DFT results

crystal; space group; case; method; result; measured
SnS; P213; temperature: 300; Boltzmann equation in r2SCAN+rVV10; "orientation-averaged phonon thermal conductivity at 300 K from r²SCAN Boltzmann transport calculations 2.50 W/(m·K); r2SCAN BTE phonon thermal conductivity κ_ph in the direction of poorest heat conduction at 300 K 2.50 W/(m·K); ratio of maximum to minimum directional lattice thermal conductivity at 300 K from the Boltzmann transport equation with the r2SCAN functional 1.00; mean relative phonon linewidth at 300 K (BTE, r2SCAN) 2.24 %; relative coherence contribution to the lattice thermal conductivity at 300 K (BTE, r2SCAN) 3.78 %"; SnS (Pnma): thermal conductivity = 2.42 W/(m K) (single crystal, 300 K, light flash and DSC)
(100) cubic perovskite BaSiO3 surface; -; -; DFT (r2SCAN); surface energy per unit area 0.96 J/m2; -
CsCaLaNi6P6; P4/nmm; -; r2SCAN, from the Fermi surface; average unscreened plasma frequency 3.69 eV; -
SrIn; Fdd2; -; DFT (r2SCAN); "daylight transmittance at a film thickness of 10 nm 25 %; plasmonic quality factor −ε_1/ε_2 at 633 nm 0.34; optical reflectivity at a wavelength of 633 nm 62 %; polarised reflectance contrast ΔR at 633 nm 6 points; mean interband contribution to Im ε between 800 and 2500 nm 32.2; average 700–1350 nm optical absorption per particle volume for a small spherical nanoparticle in water 3.8 μm² per μm³"; -